formula  symmetry  system  method  remark  result  experiment
NaMoO3F  Pc  -  HSE06  -  magnetic moment 0.0 μB per atom  -
NaGeNSe  Pca21  -  r²SCAN+rVV10 with independent particles and HSE06's gap, at long wavelengths  -  long-wave birefringence by independent particles 0.248; long-wave refractive index by independent particles 2.18  -
XeIBr  P21/c  -  r2SCAN  -  volume 52 Å³ per atom  -
LiCuO2  P21/c  -  an optimally tuned hybrid (PBE-based)  -  tuned share of exact exchange at short range 18.1 %; spread of the Wannier function that it's tuned on 0.88 Å²  -
ScZrTiAl3  R-3m  -  r2SCAN  -  density 3.94 g/cm³; cohesive energy 4.68 eV/atom; states at Fermi level 0.541 per eV per atom  -
Zr2Te3Br  P3m1  -  rev-vdW-DF2  -  volume 29 Å³ per atom  -
(NF3)(BrF5)  Cm  -  BSE on r²SCAN  -  linear dichroism of the N K edge 17.326 Mb; depth of the N K edge's first peak under the conduction band by the Bethe-Salpeter equation 5.4 eV  -
Na2PtF6  P321  -  r²SCAN, for one domain at 0 K  -  size of the longitudinal piezoelectric coefficient d along c 0.0 pC/N  -
CdInCl3  Pnma  -  r²SCAN+rVV10 with independent particles and HSE06's gap, where absorption reaches 1 per μm  by direct transitions alone, 0.16 eV above the indirect gap  photon energy at which absorption reaches 1 per μm 3.08 eV  -
LiAl3  P4/mmm  -  r2SCAN  -  phonon-limited resistivity at 300 K 7 μΩ cm  -
Li2HfAs2  P-3m1  -  r2SCAN  -  volume 18 Å³ per atom  -
gamma′-V2O5  Pnma  spin polarisation off  r2SCAN  -  formation energy -2.5 eV per atom  V2O5 (Pmmn): formation enthalpy -1556 kJ/mol (298 K)
1T-HfS2  P-3m1  -  r2SCAN  -  electronic permittivity by r2SCAN 7.49  electronic permittivity 5.3 (CdI2 type, in the basal plane, 298 K, infrared reflectance)
LiP2  C2/m  -  r2SCAN  -  magnetic moment 0.0 μB per atom  -
NbP  P-6m2  -  PET-MAD, harmonic (on a structure that the potential relaxed and DFT didn't)  -  lowest optical phonon at Γ (negative if imaginary) by a learned potential 344 cm⁻¹; highest phonon at Γ without the LO shift by a learned potential 351 cm⁻¹; lowest phonon among the waves that double the cell (negative if imaginary) by a learned potential 144 cm⁻¹; most imaginary phonon (negative, or 0 if there is none) by a learned potential 0 cm⁻¹; top of the phonon spectrum by a learned potential 392 cm⁻¹; mean phonon frequency by a learned potential 256 cm⁻¹  NbP (non-centrosymmetric body-centred tetragonal (NbAs type), I41md): highest zone-centre phonon 389.2 cm⁻¹ (single crystal, 300 K, polarized micro-Raman)
Na3AgS2  Ibam  -  r²SCAN+rVV10  -  formation energy -1.0 eV per atom  -
ZrCrB4  Cmmm  -  PBEsol  -  calculated band gap 0.0 eV  -
SrTl2Sn3  Cmmm  -  r2SCAN  -  calculated band gap 0.0 eV  -
K2Lu2HfO6  C2/m  -  r²SCAN+rVV10  -  static dielectric constant 12  -
BaSb3  C2/m  -  r²SCAN+rVV10  -  magnetic moment 0.0 μB per atom  -
K4Si3B3O12Cl  P-43n  -  r²SCAN+rVV10  -  lowest optical vibration at Γ 35 cm⁻¹; highest vibration at Γ, with the longitudinal shift 1169 cm⁻¹  -
ZrGa3  I4/mmm  -  r2SCAN  -  phonon-limited resistivity at 300 K along the best direction in r2SCAN 13.50 μΩ cm; ratio of the highest to the lowest resistivity by direction in r2SCAN 1.07; phonon-limited resistivity at 77 K by Ziman's formula in r2SCAN 2.28 μΩ cm; rise of the phonon-limited resistivity with temperature at 300 K in r2SCAN 0.358 % per K; Drude lifetime of the electrons at 300 K in r2SCAN 12.9 fs; plasma energy in r2SCAN 5.25 eV  -
BiBr2F  Immm  -  an optimally tuned hybrid (PBE-based, with a spin-orbit correction)  -  calculated excess of the least direct gap over the band gap, by the optimally tuned hybrid 0.06 eV  -
PtGe2Se4  P2/m  -  r2SCAN  -  magnetic moment 0.0 μB per atom  -